Benchmark for half-Heusler ZrNiSn (F-43m)

Shear modulus
- calculated, GGA-PBEsol: 79.58 GPa
- calculated, GGA-PBE: 73.1 GPa
- calculated, HSE: 82.8 GPa
- calculated, DFT-LDA: 83.8 GPa
- calculated, r²SCAN: 81 GPa
- calculated, r2SCANh: 84.3 GPa
- calculated, MACE-MPA-0+D3(BJ) (machine-learned potential): 70.99 GPa
- calculated, BLYP: 63.5 GPa
- calculated, revPBE: 70.6 GPa
- calculated, PET-OMAD-S (machine-learned potential): 69.66 GPa
- calculated, BEEF-vdW: 70.3 GPa
- calculated, vdW-DF-cx: 78.1 GPa
- calculated, PBE0: 84 GPa
- calculated, vdW-DF3-opt2: 75.5 GPa
- measured: 85 GPa (half-Heusler, isotropic polycrystal, printed as c44, RUS)

Direct gap
- calculated, TASK, on the r2SCAN structure: 1.42 eV
- calculated, DD-RSH-CAM with spin-orbit coupling, on the r2SCAN structure: 0.62 eV
- calculated, RPBE: 0.93 eV
- calculated, GW (G0W0 from LDA): 1.37 eV
- calculated, GGA-PBE: 0.91 eV
- calculated, rVV10: 0.92 eV
- calculated, HSE: 1.23 eV
- calculated, HSE06, corrected for spin-orbit coupling: 1.08 eV
- calculated, r2SCAN+rVV10, corrected for spin-orbit coupling: 1.02 eV
- calculated, DFT-LDA: 0.88 eV
- calculated, PBE+D3: 0.90 eV
- calculated, PBE0: 1.84 eV
- calculated, LC-ωPBE, on the r2SCAN structure: 5.35 eV
- calculated, r²SCAN: 1.16 eV
- measured: 1.0 eV (smallest direct gap, half-Heusler, single crystal, optical reflectivity with Kramers-Kronig analysis)

Lattice constant a
- calculated, r2SCAN+rVV10: 6.094 Å
- calculated, r2SCAN+D4: 6.1 Å
- calculated, r²SCAN: 6.115 Å
- calculated, revPBE+D3: 6.059 Å
- calculated, GGA-PBEsol: 6.07 Å
- calculated, OFR2: 6.09 Å
- calculated, PBE0: 6.094 Å
- calculated, DFT-LDA: 6.015 Å
- calculated, HSE: 6.096 Å
- calculated, HSE06+D3: 6.01 Å
- calculated, GGA-PBE: 6.15 Å
- calculated, vdW-DF3-opt2: 6.105 Å
- calculated, HSEsol: 6.044 Å
- calculated, BEEF-vdW: 6.177 Å
- measured: 6.113 Å (high-resolution synchrotron powder diffraction)
- measured: 6.109 Å (neutron powder diffraction)